Calculated properties

When 2H-MoTe2 (space group P63/mmc) (+2.4% uniaxial strain along [1-100]) is calculated with LDA (remark: doubtful), the mean electron mass is 0.46 electron masses.

When Hf2Zr2TiS10 (space group R-3m, rhombohedral) is calculated with PBEsol, the computed band gap is 0.00 eV.

We ran PBE on silver antimony disulfide (AgSbS2) (space group Pmmm, orthorhombic) ((001) in-plane biaxial strain of +2.4%) and found that its density of states within about 0.2 eV of the Fermi level is 0.561 states/eV per atom and its mean Fermi velocity is 5.062 10⁵ m/s.

When SnSi5Ge6 (space group P3m1, trigonal) ((0001) in-plane biaxial strain of -1.5%) is calculated with r²SCAN, the volume is 22.0 Å³ per atom.

When NaH2N (space group P42/ncm, tetragonal) is calculated with optB88-vdW, the volume is 9.5 Å³ per atom. In the lab, NaH2N (Fddd) shows a volume of 11.79 Å³/atom (diffraction).

When Cu2InGaO4 (space group C2/m) (at 7.5 GPa) is calculated with PBEsol (remark: doubtful), the hole mass (harmonic mean over directions) is 2.037 m_e.

We ran LDA+U on SrCaCo2O5 (space group Pmmm) and found that its net moment is 0.61 μB per atom.

When Al2PSb (space group P-4m2) is calculated with PBEsol, the volume is 24.4 Å³ per atom.

We ran PBEsol on NaCl-type gadolinium monosulfide ((11-20) in-plane biaxial strain of -3%) and found that its density is 7.759 g/cm³, its mean distance to the nearest neighbour is 2.678 Å, its shortest distance from Gd to its first shell of neighbours is 2.678 Å, its longest distance from Gd to its first shell of neighbours is 2.752 Å and its strain normal to the (11-20) plane is 2.333 %. In experiments on unstrained GdS (cubic, Fm-3m), the density is 7.26 g/cm³.

We ran PBE+D3(BJ) on copper diiodide (CuI2) (space group P4/mmm, tetragonal) and found that its volume is 37.4 Å³ per atom.

We ran PBE+D3(BJ) on beta-zirconium chloronitride (at a pressure of 1.5 GPa) and found that its lattice constant a is 3.588 Å, its lattice constant c is 26.90 Å, its density is 4.673 g/cm³, its mean distance to the nearest neighbour is 2.326 Å, its shortest distance from N to its first shell of neighbours is 2.121 Å and its longest distance from N to its first shell of neighbours is 2.168 Å. When ZrNCl (R-3m) at ambient pressure is measured, a = 3.605, c = 27.672 Å (single crystal, single-crystal X-ray diffraction).

We ran LDA on AuScCl4 (space group C2/m, monoclinic) and found that its computed smallest direct gap is 1.074 eV.

When a two-dimensional (2D) nanosheet of Ge4Te3S (strained +1.6% along both in-plane axes) is calculated with PBE0@PBE, the computed smallest direct gap is 2.160 eV.

When Ti3C2Cr (space group P63/mmc) is calculated with PET-OMat-S (machine-learned potential), the lowest optical phonon at the zone centre (negative if imaginary) is 56.30 cm⁻¹.

We ran rev-vdW-DF2 on WMoTe4 (space group P3m1) and found that its energy of formation is -0.15 eV per atom.

We ran PBEsol on NiTi2S2Se2 (space group Cm, monoclinic) (-2% strain applied along the [100] axis) and found that its volume is 16.3 Å³ per atom.

When SnSi7 (space group P-43m, cubic) ((001) in-plane biaxial strain of -1%) is calculated with MACE-MPA-0 (machine-learned potential) (remark: without LO-TO splitting), the top optical phonon is 426 cm⁻¹.

When L10 NiFe (space group P4/mmm) (-4.5% biaxial strain in the (001) plane, other dimensions held) is calculated with PBE, the density of states within about 0.2 eV of the Fermi level is 0.700 states/eV per atom, the mean Fermi velocity is 4.086 10⁵ m/s, the spin polarisation near the Fermi level is -3.87 % and the largest spin moment on one atom is 2.294 μB. Measurements on unstrained NiFe (alloy, Fm-3m) find an ordered moment of 2.6 μB (for Fe, neutron diffuse scattering).

We ran AM05 on GeTi3O8 (space group R3m) and found that its energy of formation is -2.67 eV per atom.

We ran PBEsol on a two-dimensional (2D) nanosheet of AlNbAs2Br2 and found that its lattice constant a is 3.574 Å, its lattice constant b is 6.271 Å, its mean distance to the nearest neighbour is 2.522 Å, its height between the outermost atoms is 3.334 Å, its shortest distance from Br to its first shell of neighbours is 2.614 Å and its longest distance from Br to its first shell of neighbours is 2.796 Å.

We ran r²SCAN+D3(BJ) on Sn2GeSe6 (space group P-31m, trigonal) and found that its lowest optical phonon at the zone centre (negative if imaginary) is 55.62 cm⁻¹.

We ran EAM (force field) on Fe5Pt3Ni2 (space group P4/mmm, tetragonal) and found that its bulk modulus is 180 GPa.

We ran PBEsol on HfZn3 (space group Pm-3m, cubic) (remark: without LO-TO splitting) and found that its top optical phonon is 196 cm⁻¹.

When SrPbTi2O6 (space group I-42m, tetragonal) (at a pressure of 12 GPa) is calculated with PBEsol, the computed band gap is 1.74 eV. In the lab, Pb0.5Sr0.5TiO3 (alloy) shows an optical gap of 3.55 eV (film).

When ZrCu3O4 (space group P2/m, monoclinic) (at a pressure of 1.5 GPa) is calculated with HSE06, the largest spin moment on one atom is 0.731 μB.

We ran PBEsol on a sheet of CdSn3O4 and found that its mean distance to the nearest neighbour is 2.201 Å, its height between the outermost atoms is 2.246 Å, its lattice constant a is 5.547 Å and its mean distance from the Cd site to its 4 nearest neighbours is 2.177 Å.

When face-centered cubic elemental ruthenium is calculated with r²SCAN+rVV10, the volume is 13.5 Å³ per atom. In experiments on Ru (P63/mmc), the volume is 13.55 Å³/atom (diffraction).

When MgZnNF (space group P-6m2, hexagonal) ((0001) in-plane biaxial strain of -2%) is calculated with SevenNet-0 (machine-learned potential), the volume is 12.2 Å³ per atom.

When Na4MgTe2Cl2 (space group I4/mmm, tetragonal) (-2.25% strain applied along the [110] axis) is calculated with PBE, the computed band gap is 0.62 eV.

We ran SCAN on a two-dimensional (2D) nanosheet of HSnPO3 and found that its hole mass (harmonic mean over directions) is 1.761 m_e.

When CdMnSeTe (space group R3m, rhombohedral) (-1% strain applied along the [0001] axis) is calculated with LDA (remark: not the ground state), the hole mass (harmonic mean over directions) is 0.144 m_e, the largest spin moment on one atom is 4.711 μB, the energy relative to the unstrained cell is 0.458 meV/atom and the uniaxial stress, positive in tension is -0.518 GPa.

When Al2TaNbO8 (space group Pnc2, orthorhombic) ((100) in-plane biaxial strain of -0.75%) is calculated with r²SCAN, the volume is 9.9 Å³ per atom.